Calculated properties

Compound; Symmetry; Method; Spin magnetisation [T]; experiment
NbFe4Pt; F-43m; r²SCAN + spin-orbit coupling; 1.36; -
IrRuFeSi; No. 216; r²SCAN + spin-orbit coupling; 1.04; -
Fe5Mn5Si6; No. 38; r²SCAN + spin-orbit coupling; 1.44; -
Fe4ZrCaSi4; No. 123; r²SCAN + spin-orbit coupling; 0.76; -
Gd(NO3)3·6H2O; No. 2; r²SCAN + spin-orbit coupling; 0.28; -
V6NiSi; Pm-3; r²SCAN + spin-orbit coupling; 0.32; -
VPN3; Amm2; r²SCAN + spin-orbit coupling; 0.17; -
TcAg2F6; No. 136; r²SCAN + spin-orbit coupling; 0.24; -
Mn3Ti2Ge; No. 166; r²SCAN + spin-orbit coupling; 0.14; -
Al2NiMn; No. 123; r²SCAN + spin-orbit coupling; 0.65; Ni0.5Mn0.5Al (alloy, Pm-3m): saturation moment per atom = 0.385 μB (4 K, vibrating sample magnetometry)
VNiRhGa; F-43m; r²SCAN + spin-orbit coupling; 0.53; -
Ti2V11; R-3m; r²SCAN + spin-orbit coupling; 0.09; -